AgCuHgSiS$_{4}$ [I-4, No. 82], (100) surface plane, 8.3-Å-thick slab
functional: LDA
remark: doubtful: it includes the strain energy of another functional's geometry
γ$_{surf}$: 0.76 J/m2

Y2SiSe [I41/amd]
functional: MACE-MPA-0 (machine-learned potential)
enthalpy of formation: -1.35 eV/atom

LiFeAl$_{2}$O$_{6}$ [C2/m, No. 12], (010) surface plane, 8.4-Å-thick slab
functional: PBEsol
remark: not the ground state
largest on-site spin moment: 2.296 Bohr magnetons

IrRhZn$_{4}$Si$_{2}$ [P-6m2, No. 187]
functional: r2SCAN
density of electronic states g(E) within roughly 0.2 eV on either side of the Fermi level: 0.168 states/eV per atom

MnO [P-62m, No. 189]
functional: HSE03
volume per atom: 12.1 Å3/atom
observed: MnO (Fm-3m): volume = 10.99 Å³/atom (diffraction)

NaCN4H3O [Pmma], sheet, 1 layer
functional: rev-vdW-DF2
electron affinity χ: 2.09 eV

ZnS [P3m1], Ir substituting for Zn (site 5 of 8), 1 in 24
functional: PBEsol
remark: doubtful: two programs disagree under PBEsol
largest on-site spin moment: 1.332 Bohr magnetons

MgAg2MnO4 [P2/m]
functional: r2SCAN
unit cell dimension a: 5.184 Å
cell length b: 2.961 Å
lattice parameter c: 6.405 Å

BaLaPd$_{2}$Sb$_{2}$ [P-3m1, No. 164], (11-20) surface plane, 9.1-Å-thick slab
functional: HSE06
calculated bandgap: 0.00 eV

Ag$_{2}$Cu$_{3}$In [P3m1, No. 156]
functional: r2SCAN+D3(BJ)
density of electronic states g(E) within roughly 0.4 eV on either side of the Fermi level: 0.299 states/eV per atom

BaSrGe [F-43m, No. 216]
functional: HSE06
calculated bandgap: 0.58 eV

NiAlS$_{2}$ [I-42d, No. 122]
functional: r2SCAN+SOC
remark: doubtful: the cell's symmetry or starting geometry may have kept it from a lower structure
density of electronic states g(E) within roughly 0.4 eV on either side of the Fermi level: 0.441 states/eV per atom
largest on-site spin moment: 0.862 Bohr magnetons

BeCd$_{4}$SSe$_{4}$ [R3m, No. 160]
functional: r2SCAN
calculated minimum direct band gap: 1.304 eV

Sc$_{5}$HfN$_{4}$, slab model of the (100) surface, ≈13-Å-thick layer with the outermost Sc substituted by Al, indices in the ordered crystal's lattice basis
functional: PBEsol
calculated bandgap: 0.00 eV

MgAg$_{2}$Cu [I-4m2, No. 119]
functional: r2SCAN+SOC
density of electronic states g(E) within roughly 0.4 eV on either side of the Fermi level: 0.278 states/eV per atom

La$_{3}$Cu [Pnma, No. 62], Co on the Cu site, with 12.5% cobalt
functional: PBEsol
density of electronic states g(E) within roughly 0.4 eV on either side of the Fermi level: 1.292 states/eV per atom

triclinic TlSbS$_{2}$, (001) surface plane, 11.2-Å-thick slab
functional: PBEsol
calculated minimum direct band gap: 0.991 eV
observed: bulk TlSbS2 (P-1): smallest direct gap = 1.69 eV (300 K, reflectivity)

Pd6Cu5Ge [Cmmm], (010) surface, 12.6 Å film
functional: PET-OMAD-S (machine-learned potential)
γ$_{surf}$: 1.61 J/m2

Zr$_{2}$Co$_{6}$B [Fm-3m, No. 225]
functional: r2SCAN
unit cell dimension a: 7.522 Å

Pt$_{9}$Pd$_{2}$Sb [P4/mmm, No. 123], neutral missing Pd atom, 24 atoms/cell
functional: r2SCAN
density of electronic states g(E) within roughly 0.4 eV on either side of the Fermi level: 1.045 states/eV per atom

BaCa$_{2}$Br$_{6}$ [P-31m, No. 162], (11-20) surface plane, 3.7-Å-thick slab
functional: r2SCAN
electron affinity χ: 2.16 eV

ordered Cd$_{0.8}$Zn$_{0.2}$Te [Cm, No. 8], neutral missing Cd atom (site 1 of 4), 30-atom supercell, elemental reference states
functional: r2SCAN+D3(BJ)
remark: doubtful
defect formation enthalpy ΔH$_{f}$: 2.77 eV

Ni$_{6}$SnTe$_{2}$ [I4mm, No. 107], (100) surface plane, 5.6-Å-thick slab
functional: r2SCAN
γ$_{surf}$: 1.21 J/m2

Ta3Pt4, (110) film, about 7 Å thick, with Mo for the outermost Ta
functional: PBEsol
density of electronic states g(E) within roughly 0.2 eV on either side of the Fermi level: 1.079 states/eV per atom
spin polarisation of the electronic states near the Fermi level: 5.40 %
largest on-site spin moment: 0.391 Bohr magnetons

InSn3Se4 [P4/mmm], (110) surface, 5.9 Å film
functional: r2SCAN
calculated bandgap: 0.00 eV

Cs$_{2}$SnZn$_{2}$Te$_{4}$ [C2/m, No. 12], (010) surface plane, 9.0-Å-thick slab
functional: PBEsol
electron affinity χ: 2.89 eV

NaPbIrH$_{6}$ [F-43m, No. 216], (110) surface plane, 5.2-Å-thick slab
functional: HISS
remark: doubtful: it includes the strain energy of another functional's geometry
γ$_{surf}$: 0.21 J/m2

In$_{3}$Ga$_{3}$PSb$_{5}$ [Pmm2, No. 25], neutral Ga antisite on the Sb site (site 2 of 3), 24-atom supercell, elemental reference states
functional: r2SCAN+SOC
remark: doubtful: it includes the strain energy of another functional's geometry
defect formation enthalpy ΔH$_{f}$: 1.37 eV

Pt$_{4}$Zn$_{3}$Ga [I4/mmm, No. 139], (100) surface plane, 10.0-Å-thick slab
functional: HSE06
density of electronic states g(E) within roughly 0.2 eV on either side of the Fermi level: 0.299 states/eV per atom

Ta$_{2}$Co$_{3}$ [Fdd2, No. 43]
functional: HSE06
calculated bandgap: 0.00 eV

Co$_{5}$Ag$_{3}$ [P3m1, No. 156]
functional: PET-OMat-S (machine-learned potential)
bulk elastic modulus: 137 GPa

MnFeAl2 [I-4m2]
functional: PBEsol+DMFT
maximum PM-phase persistent d-shell moment: 2.704 Bohr magnetons
maximum short-time (τ = 0) d-shell moment: 3.059 Bohr magnetons